DFT results

IrPtW₂ in No. 10, 2/2 superlattice
functional: DFT (r2SCAN)
density of states within about 0.4 eV of the Fermi level: 0.488 states/eV per atom

rock-salt GaTe in Fm-3m
functional: r²SCAN+D3(BJ)
density of states within about 0.4 eV of the Fermi level: 0.383 states/eV per atom

GeNa₄O₆Si in No. 8, 1/1 superlattice
functional: SOGGA
mean electronic relative permittivity: 2.595
long-wavelength refractive index (mean over directions): 1.611

KGaOTe in Pmm2
functional: DFT (r2SCAN)
lattice constant a: 3.213 Å
lattice constant b: 4.961 Å
lattice constant c: 6.446 Å
density: 4.079 g/cm³
mean distance to the nearest neighbour: 2.321 Å
mean distance from Te to its 2 nearest neighbours: 2.750 Å

NaSbSr in No. 216
functional: r²SCAN+D3(BJ)
hole mass (harmonic mean over directions): 3.295 m_e

In₂SSe in No. 123, 1/1 superlattice
functional: DFT (LDA)
density of states within about 0.4 eV of the Fermi level: 0.442 states/eV per atom

AgAsGa₃PSe₂ in No. 6, 2/2 superlattice
functional: DFT (r2SCAN)
volume: 23.1 Å³/atom

monoclinic CoGe in C2/m
functional: PET-OMat-S (machine-learned potential)
volume: 13.4 Å³/atom

Pd₂Pt₂V in No. 83, 1/1 superlattice
functional: PET-OMat-S (machine-learned potential)
formation energy: -0.32 eV/atom

FeMnNi₂ in No. 47, 3/3 superlattice
functional: PET-OMat-S (machine-learned potential)
remark: doubtful: it relaxed to a cell whose proportions differ from the given one's by over 8%
bulk modulus: 128 GPa

L12 CoPt₃
functional: rVV10
volume: 15.1 Å³/atom
expt.: volume = 14.06 Å³/atom (diffraction)

Si₂TaTi in No. 26, 2/2 superlattice
functional: MS-B86bl
formation energy: -0.56 eV/atom

beta-gallium nitride
functional: GW (G₀W₀@PBE)
calculated band gap: 2.90 eV
expt.: band gap = 3.28 eV

NbPt₃ in No. 139
functional: MACE-MPA-0 (machine-learned potential)
shear modulus (Hill average): 114.7 GPa
Young's modulus (Hill average): 302.1 GPa
elastic constant C11: 383.4 GPa
elastic constant C12: 228.9 GPa
elastic constant C13: 213.7 GPa
elastic constant C33: 389.5 GPa

BaCuLiO₂ in No. 74, 1/1 superlattice
functional: PBEsol+D3(BJ)
calculated band gap: 2.02 eV

cobalt(II) selenide (CoSe), two-dimensional crystal, bilayer, parallel stacking, Se over Se
functional: HSEsol
calculated band gap: 0.00 eV

CuAgCd10 in P4/mmm, 1 + 1 superlattice
functional: DFT (r2SCAN)
calculated band gap: 0.00 eV

C₂Cu₂N₂SSe in No. 7, 2/2 superlattice
functional: hybrid DFT (HSE06)
mean distance from S to its nearest neighbour: 1.667 Å
mean distance from Se to its nearest neighbour: 1.817 Å

CGa₂NY₆ in No. 123, 1/1 superlattice
functional: hybrid DFT (HSE06)
remark: doubtful: it includes the strain energy of another functional's geometry
formation energy: -0.89 eV/atom

LuScSe₄ in No. 99, 1/1 superlattice
functional: DFT (r2SCAN)
volume: 21.2 Å³/atom

As₂Ca₂Eu₂O in No. 35, 2/2 superlattice
functional: PBEsol+U
largest spin moment on one atom: 6.746 μB

Hg₂MgS₂Se₄Zn₃ in No. 8
functional: hybrid DFT (HSE06)
lattice constant a: 21.41 Å
lattice constant b: 4.079 Å
lattice constant c: 6.719 Å
density: 5.669 g/cm³
mean distance to the nearest neighbour: 2.462 Å
β of the conventional cell: 90.05 °

GaIn₃S₂Te₂ in No. 6
functional: PBEsol+D3(BJ)
hole mass (harmonic mean over directions): 0.587 m_e

Pb₂S₄SeSn₄Te in No. 8, 2/2 superlattice
functional: PET-MAD-S 1.6 (machine-learned potential)
formation energy: -0.48 eV/atom

F₂SSeY₂ in No. 10, 1/1 superlattice
functional: hybrid DFT (HSE06)
density: 4.450 g/cm³
mean distance to the nearest neighbour: 2.468 Å
lattice constant a: 6.782 Å
lattice constant b: 3.965 Å
lattice constant c: 9.458 Å
β of the conventional cell: 106.4 °

CaClSTl, two-dimensional crystal, bilayer, parallel stacking, Tl over S
functional: r²SCAN+rVV10
remark: doubtful
ionization potential: 7.20 eV

Sc4Ru2LiCu in P4/nmm, 2 + 2 superlattice
functional: DFT-PBEsol
volume: 16.4 Å³/atom

LaWFe in Imma
functional: DFT (r2SCAN)
volume: 18.7 Å³/atom

B₃C₂Gd₂ in No. 65
functional: HISS
calculated band gap: 0.00 eV

GeLa₂PTe₂Y₂ in No. 65, 3/3 superlattice
functional: DFT (r2SCAN)
mean distance from Y to its 6 nearest neighbours: 3.042 Å

CoFe₂Pt₃ in No. 123
functional: EAM (force field)
volume: 12.8 Å³/atom

CuAl4 in C2/m
functional: DFT (r2SCAN)
mean distance from Al to its 12 nearest neighbours: 2.776 Å